formula & symmetry & functional & volume [Å³/atom] & lab value \\
\hline
ordered CSi$_{0.5}$Ge$_{2.5}$ & Pm & PBEsol & 16.5 & - \\
Bi$_{4}$Sb$_{2}$Se$_{9}$ & P$\bar{1}$ & r2SCAN+D3(BJ) & 28.5 & - \\
Ca$_{4}$GeTe$_{3}$S$_{2}$ & P1 & LDA & 26.3 & - \\
V$_{3}$CrPt$_{4}$ & I4/mmm & LDA & 13.3 & - \\
BeCdSn2P4 & I-4 & MS2 & 22.4 & - \\
La$_{3}$Al$_{2}$Ga$_{2}$ & Immm & r2SCAN+SOC & 27.3 & - \\
NiRh$_{3}$Ag$_{2}$Cu$_{6}$ & I4mm & SevenNet-0 (machine-learned potential) & 13.5 & - \\
Nb$_{2}$Co$_{3}$Al & P6$_{3}$/mmc & r2SCAN & 13.0 & - \\
Pd$_{2}$ZrSi$_{2}$ & I4/mmm & PBEsol & 15.5 & - \\
HfTiNiSi$_{3}$ & Amm2 & PBEsol & 14.6 & - \\
AlB2-type MgB2 & P6/mmm & PBEsol & 9.5 & volume 9.68 Å³/atom (diffraction) \\
Sc2Te & P4/nmm & r2SCAN & 26.8 & - \\